Volume: calculated and measured

layered LiTiS2 (P-3m1)
- measured: 16.03 Å³/atom (diffraction)
- calculated, DFT-LDA: 14.73 Å³/atom
- calculated, GGA-PBEsol: 15.24 Å³/atom
- calculated, GGA-PBE: 15.89 Å³/atom
- calculated, vdW-DF-cx: 15.73 Å³/atom
- calculated, PET-OMat-S (machine-learned potential): 15.95 Å³/atom

α-Li3Sb
- measured: 19.88 Å³/atom (diffraction)
- calculated, DFT-LDA: 18.45 Å³/atom
- calculated, r²SCAN: 19.72 Å³/atom
- calculated, GGA-PBEsol: 19.27 Å³/atom
- calculated, HSE: 19.46 Å³/atom
- calculated, GGA-PBE: 19.75 Å³/atom

Tm (P63/mmc)
- measured: 30.27 Å³/atom (diffraction)
- calculated, r²SCAN: 32.93 Å³/atom
- calculated, GGA-PBE: 34.24 Å³/atom
- calculated, PET-OMat-S (machine-learned potential): 30.45 Å³/atom

cuspidine (Ca4Si2O7F2)
- measured: 13.38 Å³/atom (diffraction)
- calculated, r²SCAN: 13.54 Å³/atom

UAsTe (I4/mmm)
- measured: 24.74 Å³/atom (diffraction)
- measured: 24.79 Å³/atom (diffraction)
- calculated, DFT-LDA: 23.03 Å³/atom
- calculated, GGA-PBE: 25.13 Å³/atom
- calculated, GGA-PBEsol: 23.56 Å³/atom
- calculated, r²SCAN: 26.04 Å³/atom
- calculated, r2SCAN+rVV10: 25.44 Å³/atom

ErBO3 (C2/c)
- measured: 10.79 Å³/atom (293 K, diffraction)
- calculated, r2SCAN+rVV10: 10.52 Å³/atom
- calculated, r²SCAN: 10.58 Å³/atom
- calculated, HSE: 10.57 Å³/atom
- calculated, r2SCANh: 10.52 Å³/atom

LiIrF6 (R-3)
- measured: 12.60 Å³/atom (diffraction)
- calculated, GGA-PBE: 13.71 Å³/atom
- calculated, GGA-PBEsol: 13.02 Å³/atom
- calculated, r²SCAN: 12.28 Å³/atom
- calculated, vdW-DF-cx: 12.63 Å³/atom
- calculated, SevenNet-l3i5 (machine-learned potential): 14.04 Å³/atom

LBO (LiB3O5)
- measured: 9.02 Å³/atom (148 K, diffraction)
- measured: 8.98 Å³/atom (123 K, diffraction)
- measured: 8.97 Å³/atom (248 K, diffraction)
- measured: 8.95 Å³/atom (223 K, diffraction)
- calculated, GGA-PBE: 9.2 Å³/atom
- calculated, DFT-LDA: 8.57 Å³/atom
- calculated, rVV10: 9.02 Å³/atom
- calculated, GGA-PBEsol: 8.94 Å³/atom
- calculated, MS2: 8.84 Å³/atom

Mg3(BO3)2 (Pnnm)
- measured: 9.29 Å³/atom (diffraction)
- calculated, revPBE: 9.84 Å³/atom
- calculated, PBE+D3: 9.34 Å³/atom
- calculated, PBE0: 9.28 Å³/atom
- calculated, r²SCAN: 9.27 Å³/atom
- calculated, GGA-PBEsol: 9.275 Å³/atom

C16H10Fe4O12S4 (P-1)
- measured: 14.74 Å³/atom (293 K, diffraction)
- calculated, r2SCAN+rVV10: 13.43 Å³/atom

C4H16Ga2MnN4S4 (C2/c)
- measured: 10.94 Å³/atom (293 K, diffraction)
- calculated, r2SCAN+rVV10: 10.5 Å³/atom

Ca2Au2Pb (P4/mbm)
- measured: 24.72 Å³/atom (293 K, diffraction)
- calculated, PET-OMAD-S (machine-learned potential): 24.13 Å³/atom
- calculated, GGA-PBEsol: 24.28 Å³/atom
- calculated, DFT-LDA: 23.33 Å³/atom
- calculated, GGA-PBE: 25.67 Å³/atom
- calculated, r²SCAN: 24.9 Å³/atom

DyNiGe2 (Immm)
- measured: 18.22 Å³/atom (293 K, diffraction)
- calculated, r²SCAN: 17.36 Å³/atom
- calculated, GGA-PBE: 17.74 Å³/atom

Rb2C6O4Br2·2H2O (P21/c)
- measured: 14.44 Å³/atom (293 K, diffraction)
- calculated, r2SCAN+rVV10: 13.7 Å³/atom

lacunar spinel GaNb4S8
- measured: 19.15 Å³/atom (50 K, diffraction)
- measured: 19.14 Å³/atom (293 K, diffraction)
- calculated, DFT-LDA: 18.32 Å³/atom
- calculated, PBE0: 19.13 Å³/atom
- calculated, GGA-PBEsol: 18.74 Å³/atom
- calculated, r²SCAN: 19.42 Å³/atom
- calculated, HSE: 19.15 Å³/atom

C11H10O3 (P21)
- measured: 10.04 Å³/atom (173 K, diffraction)
- calculated, r2SCAN+rVV10: 9.18 Å³/atom